Crystal & Space group & Case & Theory & Remark & Result & measured \\
\hline
Ba$_{2}$Ga & I4/mmm & - & DFT (PBEsol) & - & electronic density of states near the Fermi level (within about 0.2 eV) 0.718 states/eV per atom; mean Fermi speed 4.861 10⁵ m/s; polycrystalline shear modulus in the Voigt-Reuss-Hill approximation 11.60 GPa; Young's modulus E in the Hill approximation 28.15 GPa; elastic stiffness c11 39.52 GPa; elastic stiffness c12 13.95 GPa & - \\
CSi$_{9}$ & I$\bar{4}$ & - & PET-OMAD-S (machine-learned potential) & - & polycrystalline shear modulus in the Voigt-Reuss-Hill approximation 65.31 GPa; Young's modulus E in the Hill approximation 162.2 GPa; elastic stiffness c11 176.8 GPa; elastic stiffness c12 63.73 GPa; elastic stiffness c13 71.84 GPa; elastic stiffness c33 173.9 GPa & - \\
Al2TeS & R3m & - & OFR2 & - & electronic density of states near the Fermi level (within about 0.2 eV) 0.214 states/eV per atom; mean Fermi speed 6.021 10⁵ m/s & - \\
Al$_{2}$Ga$_{2}$In$_{3}$P$_{7}$ & I$\bar{4}$m2 & - & hybrid DFT (HSE06) & - & calculated band gap 2.07 eV & - \\
BaO$_{8}$Si$_{2}$Sr$_{2}$Zn & P$\bar{3}$m1 & -2.25% biaxial strain in the (11-20) plane, other dimensions held & DD-r²SCANH & - & calculated smallest valence-to-conduction band gap at the same k-point 8.542 eV & - \\
beta-tungsten diphosphide & - & - & MS-B86bl & - & atomic volume 14.6 Å3/atom & volume 14.64 Å³/atom (diffraction) \\
BrFILa & R3m & - & rVV10 & - & elastic stiffness c33 30.30 GPa; elastic stiffness c44 7.37 GPa; Poisson's ratio (Hill) 0.297 & - \\
Ac$_{2}$Te$_{6}$Tl$_{3}$Y & C2/m & +2% biaxial strain in the (010) plane & DFT (PBEsol) & - & atomic volume 37.5 Å3/atom & - \\
NNbSiW & Pmm2 & - & TM & - & calculated band gap 0.00 eV & - \\
LiSbTe$_{2}$ & P4mm & - & PET-OMat-S+D3(BJ) (machine-learned potential) & doubtful: the cell is unstable against strain in DFT & elastic stiffness c11 77.88 GPa; elastic stiffness c12 52.21 GPa; elastic stiffness c13 13.54 GPa; elastic stiffness c33 60.11 GPa; elastic stiffness c44 -12.29 GPa & - \\
Au$_{3}$BaGe & I4mm & - & TM & doubtful: the cell isn't fully relaxed & formation enthalpy -0.44 eV/atom & - \\
KLi$_{2}$PS$_{4}$ & I$\bar{4}$2m & - & DFT (r2SCAN) & - & total (electronic + ionic) dielectric constant 7.0 & - \\